Computed values

- ordered Rb1.5KLi0.5Bi (R-3m): HSE06 atomic volume 42 Å3/atom
- ZnAl2O4 spinel (Fd-3m), Ru substituting for Al, 1 in 8: MGGAC net spin magnetization integrated over the cell 1.002 μ_B, maximum local spin moment 0.863 μ_B
- BaMg2Sn2 (P4/nmm), (100) surface, 4.9 Å film: BEEF-vdW (remark: doubtful: it includes the strain energy of another functional's geometry) γ_surf 0.7 J/m^2
- La2Pd2SiAs (11-20) surface (P-6m2), 10.7 Å thin film: PBEsol density of states N(E) averaged over approximately E_F ± 0.2 eV 0.658 states/eV per atom
- TaFeGa5 (P4/mmm): rSCAN theoretical bandgap 0.0 eV
- Au4InSn2 (Pbam): MS-PBEl (remark: doubtful: it includes the strain energy of another functional's geometry) enthalpy of formation -0.1 eV per atom
- Zr6GaBi2 (P-62m), (10-10) surface, 13.3 Å film: HSE06 (remark: doubtful: it includes the strain energy of another functional's geometry) γ_surf 1.5 J/m^2
- TiPt8 (I4/mmm): EAM (force field) atomic volume 15 Å3/atom [expt.: volume 14.96 Å³/atom (diffraction)]
- Mg3Cd3Se4Te2 (P1), neutral V_{Te} center (next to 2 Cd and 2 Mg), 24-atom simulation cell, with respect to the elemental phases: r²SCAN formation enthalpy 2.7 eV
- Mg2C3 (C2/m): HSE06 theoretical maximum gap around the Fermi energy 2.348 eV, theoretical HOMO-LUMO energy gap ΔE_HL 2.348 eV
- RhCoZnSn (110) surface (F-43m), 6.4 Å thin film: HISS (remark: doubtful: it includes the strain energy of another functional's geometry) γ_surf 1.2 J/m^2
- CrB-type NiB, P_{B} center, site fraction 1/12: HSE06 substitutional energy 1.3 eV
- ordered Hf0.25Zr0.5Ti0.25N (11-20) surface (P3m1), 4.6 Å thin film: PBEsol theoretical bandgap 0.0 eV
- Fe2CoNi3 (010) surface (Cmmm), 10.4 Å thin film: r2SCAN+rVV10 (remark: doubtful) spin polarization near E_F -56.88 %
- Sc3Ni8In (P3m1), neutral V_{Ni} center (site 1 of 4), 36-atom simulation cell, with respect to the elemental phases: SevenNet-l3i5 (machine-learned potential) formation enthalpy 1.5 eV
- NaCl (Immm), S_{Cl} center, (110)-oriented, in-plane biaxial strain of +0.75%, 1 of 16 sites doped: revTPSS net spin magnetization integrated over the cell 1 μ_B, maximum local spin moment 0.487 μ_B
- LaHS2 (P21/m), neutral V_{S} center (next to 4 La), 32-atom simulation cell: PBEsol (remark: doubtful: the moment doesn't fit the electron count, so bands are partly filled on this k-mesh) theoretical maximum gap around the Fermi energy 1.851 eV, theoretical HOMO-LUMO energy gap ΔE_HL 0.000 eV
- SnAt2, Al substituting for Sn in a sheet, 1 in 12: r²SCAN electron affinity 3.9 eV
- ZrSnS3Se (Pmn21), ultrathin sheet, 2 monolayers: HISS+SOC (remark: doubtful) electron affinity 6.0 eV
- La3Cu2Zn (110) surface (P4/mmm), 10.3 Å thin film: rev-vdW-DF2 (remark: doubtful: it includes the strain energy of another functional's geometry) γ_surf 0.9 J/m^2
- Mn2Fe3Co2 (C2/m): MACE-MPA-0 (machine-learned potential) frequency of the lowest Γ-point optical mode (negative values denote imaginary frequencies) 95.91 cm⁻¹
- AgSb2Te4 (R-3m), sheet, 1 layer: HSE06+D3(BJ) theoretical bandgap 0.0 eV
- Mg3Pt7 (C2/m): SevenNet-0 (machine-learned potential) bulk modulus 167 GPa
- Ta3Al2C (P4132), B substituting for C, 1 in 4: PBEsol substitutional energy 0.6 eV